Compound; Symmetry; Theory; Remark; Calculated VBM–CBM gap [eV]; observed
manganese germanium diphosphide chalcopyrite; -; HSE06; -; 1.98; -
Na2W2O7 (sodium ditungstate); Cm; r2SCAN+U; -; 1.99; -
Pr2OSe2; P21/c; GW (G0W0 from r2SCAN); 4f levels left out; 3.50; -
BeCa2N4Re; I-4; r2SCAN+rVV10; -; 0.00; -
AlF6LiNa2; Fm-3m; GW (G0W0 from r2SCAN); -; 12.24; -
HfS2SeSn; Pnma; HSE06; -; 1.38; -
orthorhombic AsCu3S4; -; HSE06; -; 0.93; band gap 1.24 eV
Hf2InMo; Fm-3m; r²SCAN; -; 0.00; -
CsBi2CuS4; R3m; HSE06; -; 0.73; -
Co2NbMoO8; P1; r²SCAN; -; 0.75; -
Br4MgRu; Fdd2; HSE06; -; 2.30; -
CoO (cobalt(II) oxide); C2/m; r2SCAN+U; -; 2.62; -
LuRhSn; P-62m; r²SCAN; -; 0.00; -
CCs4N2Pt; C2/m; HSE06; -; 2.16; -
Ac4N2S3; C2/m; HSE06; -; 2.24; -
F6Pb2Zn; C2/c; HSE06; -; 5.87; -
CuFe(CO3)2; R-3; r²SCAN; -; 0.08; -
BaHfF6 (barium hexafluorohafnate); Fm-3m; r²SCAN; -; 7.94; -
OsTeTh2; P6_3/mmc; PBE; -; 0.00; -
Br3ClInK3; Pm-3m; DD-r2SCANH with spin-orbit coupling; -; 3.37; -
AlK2NaP2; Ibam; PBE; -; 1.50; -
SrAs2O6; P63/mcm; DD-r2SCANH with spin-orbit coupling; -; 7.23; -
Tl2HfBr6 (thallium hafnium bromide); P4/mnc; HSE06; -; 4.00; -
B5Li3Na2O10; P2_1/c; HSE06; -; 7.09; -